Crystal, Space group, System, Method, Remark, Result, observed
CuRh2Ti3, P4/mmm, -, LDA, -, density of states within about 0.2 eV of the Fermi level 1.123 states/eV per atom, -
LaGe5, Immm, -, HSE06, -, calculated band gap 0.00 eV, "band gap 0 eV (a metal, no gap)"
IrCo3Si4, R3, -, PBEsol, -, volume 11.3 Å³/atom, -
BrF2K, P63/mmc, -, PBEsol, -, mean electronic relative permittivity 2.218; long-wavelength refractive index (mean over directions) 1.489; birefringence (extraordinary less ordinary index) 0.216, -
Ti2VZn, P4/mmm, -, TM, -, density of states within about 0.2 eV of the Fermi level 1.431 states/eV per atom; mean Fermi velocity 2.375 10⁵ m/s, -
Mn5HgS2Te4, P3m1, on the lattice of Cd5HgS2Te4, PBEsol, -, magnetic moment 2.07 μB/atom, -
HfRuSi, Pnma, -, BEEF-vdW, -, formation energy -0.89 eV/atom, -
NbO4W, P2/m, -, r2SCAN+rVV10, -, density of states within about 0.2 eV of the Fermi level 0.426 states/eV per atom, -
SnTiZr2, P4/mmm, -, r2SCAN+D3(BJ)-ATM, -, volume 20.6 Å³/atom, -
CaSr3S4, P4/mmm, -, HSE06, -, formation energy -2.32 eV/atom, -
NaSbTe2, R-3m, -, r2SCAN, doubtful, mean lattice thermal conductivity at 300 K 0.991 W/(m K); lattice thermal conductivity across the c axis at 300 K 1.160 W/(m K); mean lattice thermal conductivity at 300 K with a single isotope of each element 0.994 W/(m K), "NaSbTe2 (alloy, Fm-3m): thermal conductivity 0.75 W/(m K) (300 K)"
strontium orthoplumbate, Cmce, -, r2SCAN, -, volume 16.1 Å³/atom, Sr2PbO4 (Pbam): volume 15.47 Å³/atom (diffraction)